First-principles data

tetragonal Y₂Ti₂O₅S₂ in I4/mmm, tetragonal, at 12 gigapascals | PET-MAD-S 1.6+D3(BJ) (machine-learned potential) | mean atomic volume 13.6 Å³/atom
monoclinic MoV₃O₈ in C2/m, monoclinic, (001) in-plane biaxial strain of -1.5% | SevenNet-l3i5 (machine-learned potential) | mean atomic volume 10.8 Å³/atom
orthorhombic SiGe in Ama2, orthorhombic, uniaxial [100] strain of -0.8% | DFT-LDA | mean atomic volume 20.5 Å³/atom
GaBP2 in P-4m2 | GGA-PBE | mean atomic volume 15.9 Å³/atom
Ti4IrCu3 in P4/mmm | RPBE | mean atomic volume 15.1 Å³/atom
tetragonal ScTaO₄ in P4̄m2, tetragonal | AM05 | mean atomic volume 10.4 Å³/atom
chalcopyrite AgInSe₂ | MACE-MPA-0 (machine-learned potential) | mean atomic volume 29.1 Å³/atom [observed: volume = 27.27 Å³/atom (diffraction)]
WMo7N8 in P-6m2 | MACE-MPA-0 (machine-learned potential) | mean atomic volume 9.9 Å³/atom
Ge8Si7C in Cm | DFT-LDA | mean atomic volume 19.5 Å³/atom
D023 ZrAl₃ in I4/mmm, tetragonal | EAM (force field) | mean atomic volume 18.5 Å³/atom [observed: volume = 17.28 Å³/atom (diffraction)]
orthorhombic CdHgPCl in Pmm2, orthorhombic | GGA-PBE | mean atomic volume 29.5 Å³/atom
spinel MgSc₂Se₄ | PET-MAD-S 1.6+D3(BJ) (machine-learned potential) | mean atomic volume 24.5 Å³/atom
rhombohedral BiNiO₃ in R3c, rhombohedral | GGA-PBE | mean atomic volume 11.8 Å³/atom
diamond cubic Si in Fd3̄m, cubic | DFT-LDA | mean atomic volume 19.9 Å³/atom [observed: volume = 20.02 Å³/atom (diffraction)]
CdGePAs in R3m, at 2 GPa | PBE+D3(BJ) | mean atomic volume 23.5 Å³/atom
monoclinic In₂GaAlO₆ in Cm, monoclinic | GGA-PBE | mean atomic volume 12.1 Å³/atom
Sn3ZnO4 in C2/m | DFT-LDA | mean atomic volume 16.9 Å³/atom
hexagonal SnTe₂ in P6₃mc, hexagonal | PBE+D3(BJ) | mean atomic volume 30.4 Å³/atom
trigonal YScO₃ in P3m1, trigonal | MACE-MPA-0+D3(BJ) (machine-learned potential) | mean atomic volume 12.4 Å³/atom
MoWSe4 in P-3m1 | rev-vdW-DF2 | mean atomic volume 20.6 Å³/atom
monoclinic MnFe₂ in C2/m, monoclinic, (010) in-plane biaxial strain of -2.4% | GGA-PBEsol | mean atomic volume 10.1 Å³/atom
FeNi in P3m1 | GGA-PBE | mean atomic volume 11.3 Å³/atom [observed: FeNi (P4/mmm): volume = 11.49 Å³/atom (diffraction)]
cubic In in Pm3̄m, cubic | rev-vdW-DF2 | mean atomic volume 28.9 Å³/atom [observed: In (I4/mmm): volume = 26.14 Å³/atom (diffraction)]
FeSb in P63/mmc, spins ferromagnetic | BLYP (remark: doubtful) | mean atomic volume 19.5 Å³/atom